Q: What does DFT (r2SCAN) give for MoNiAu2 in P4mm?
A: The volume is 15.1 Å³/atom.

Task: estimate the SevenNet-0 (machine-learned potential) result for BaCaBiTaO6 in Cm.
Answer: formation energy -2.57 eV/atom

Task: estimate the r2SCAN+SOC result for IrCu3 in Pmmm.
Answer: formation energy 0.11 eV/atom

Q: What does HLE17 give for CdHg2TeSSe in P21?
A: The computed band gap is 0.57 eV.

Q: What does DFT (PBEsol) give for Ni2B in I4/mcm (-2.4% uniaxial strain along [001])?
A: The density of states within about 0.2 eV of the Fermi level is 0.637 states/eV per atom, the energy relative to the unstrained cell is 4.829 meV/atom and the uniaxial stress, positive in tension is -7.545 GPa.

Q: What does DFT (PBEsol) give for RuPtCoNi5 in P4/mmm?
A: The bulk modulus is 244 GPa.

Q: What does MACE-MPA-0 (machine-learned potential) give for IrCuAl4 in R-3m?
A: The volume is 16.6 Å³/atom.

Q: What does MVS give for CdTlAsSe in R3m?
A: The computed smallest direct gap is 0.480 eV.

Task: estimate the AFQMC result for ordered Al0.75In0.25N in P-43m.
Answer: cohesive energy 5.256 eV/atom

Task: estimate the DFT (r2SCAN) result for TaRuIrCu in Pmmm.
Answer: density of states within about 0.2 eV of the Fermi level 0.887 states/eV per atom and mean Fermi velocity 2.818 10⁵ m/s

Task: estimate the r2SCAN+rVV10 result for Hf2GeS4Se2 in Cm.
Answer: hole mass (harmonic mean over directions) 0.362 m_e

Q: What does DFT (r2SCAN) give for MgZnGeO4 in Imma?
A: The hole mass (harmonic mean over directions) is 0.944 m_e.

Task: estimate the PET-MAD-S 1.6 (machine-learned potential) result for ZrWSn2Se6S2 in C2/m (remark: doubtful: the cell and its end members may not have kept one structure).
Answer: energy of mixing from ZrWSn2S8 and ZrWSn2Se8 in the C2/m structure 4.191 meV/atom

Q: What does HSE12+SOC give for Cs2KRbPt2C4 in Cm?
A: The computed band gap is 1.85 eV.

Q: What does DFT (r2SCAN) give for GaAl3N3As in Cm?
A: The mean distance from the As site to its 4 nearest neighbours is 2.281 Å.

Q: What does SevenNet-0 (machine-learned potential) give for CaSnSeO6 in P312 (remark: without LO-TO splitting)?
A: The highest zone-center phonon is 631 cm-1.

Q: What does PBEsol+DMFT give for ordered NbW0.5Mo0.5 in P4mm?
A: The largest lasting moment of a d shell in the paramagnet is 0.086 μB, the largest instantaneous moment of a d shell is 1.735 μB and the mass enhancement of the quasiparticles is 1.069.

Q: What does hybrid DFT (HSE06) give for chalcopyrite AgGaTe2 ((110) in-plane biaxial strain of -1.5%) (remark: without LO-TO splitting)?
A: The highest zone-center phonon is 210 cm-1.

Measurements on Cu2ZnSnSe4 (I-4) at ambient pressure find a thermal conductivity of 3.2 W/(m K) and a thermal conductivity of 3.3 W/(m K) (300 K).
Q: What does PET-OMAD-S (machine-learned potential) give for kesterite Cu2ZnSnSe4 in I-4 (at 4.5 GPa)?
A: The mean lattice thermal conductivity at 300 K is 5.437 W/(m K), the lattice thermal conductivity across the c axis at 300 K is 5.445 W/(m K), the lattice thermal conductivity along the c axis at 300 K is 5.421 W/(m K) and the mean lattice thermal conductivity at 300 K with a single isotope of each element is 5.538 W/(m K).

Measurements on MoSi2 (I4/mmm) find a volume of 13.42 Å³/atom (diffraction).
Q: What does DFT (r2SCAN) give for MoSi2 in P4/mmm?
A: The volume is 15.8 Å³/atom.

Task: estimate the PET-OMat-S (machine-learned potential) result for SrZrAu2 in P4/mmm.
Answer: bulk modulus 64 GPa

Task: estimate the DFT (r2SCAN) result for B4PAsSb2 in Pmm2.
Answer: volume 15.3 Å³/atom

Task: estimate the hybrid DFT (HSE06) result for CaNi3B in P4mm (on the lattice of CaPt3B) (remark: doubtful: a control may not isolate what it is meant to, or may not be quite as described).
Answer: lowest optical phonon at the zone centre (negative if imaginary) 114.7 cm⁻¹

Experimentally, unstrained ZnGeP2 (chalcopyrite, I-42d) has an electronic permittivity of 10.07 and a refractive index of 3.1 (mid-infrared).
Q: What does DFT (r2SCAN) give for chalcopyrite ZnGeP2 in I-42d (-1% biaxial strain in the (001) plane)?
A: The lowest optical phonon at the zone centre (negative if imaginary) is 101.2 cm⁻¹, the mean electronic relative permittivity is 10.55 and the long-wavelength refractive index (mean over directions) is 3.248.